Calculated properties

According to GGA-PBE, chalcopyrite CuGaSe2(110) in I-42d (d_slab = 5.9 Å) has an E_vac − E_CBM of 4.40 eV. In the lab, CuGaSe2 (I-42d) shows an electron affinity of 4 eV.
According to HSE, the (10-11) surface of rhombohedral Al4C3 in R-3m (14.4 Å film) has an E_vac − E_CBM of 2.57 eV.
At the DFT-LDA level, BaCO3(001) in Pnma (d_slab = 8.9 Å) shows an E_vac − E_CBM of 0.75 eV.
According to GGA-PBEsol, wurtzite CdS(10-10) in P63mc (d_slab = 7.1 Å) has an E_vac − E_CBM of 4.35 eV. Experimentally, CdS (P63mc) has an electron affinity of 4.8 eV (single crystal, photoemission).
At the PBE+D3(BJ) level, an ultrathin sheet of InTe in P63/mmc (layer count 2) shows an E_vac − E_CBM of 4.06 eV.
At the PBE+D3(BJ) level, a sheet of MoSTe in R3m (1 layer) (remark: doubtful) shows an E_vac − E_CBM of 3.27 eV.
At the PBE0@PBE level, MgTe(10-10) in P63mc (d_slab = 12.0 Å) shows an E_vac − E_CBM of 3.12 eV.
According to rev-vdW-DF2, an ultrathin sheet of orthorhombic PdS2 in Pbca (1L) has an E_vac − E_CBM of 4.50 eV.
According to GGA-PBEsol, chalcopyrite-type ZnSnSb2(110) (d_slab = 8.9 Å) has an E_vac − E_CBM of 4.47 eV.
At the PBE+D3 level, a sheet of BiSbSeTe2 in R3m (1 layer) (remark: doubtful) shows an E_vac − E_CBM of 4.41 eV.
According to GGA-PBE, CsRbI2(11-20) in R-3m (d_slab = 13.5 Å) has an E_vac − E_CBM of 1.78 eV.
According to PBE0@PBE, an ultrathin sheet of SiP has an E_vac − E_CBM of 3.20 eV.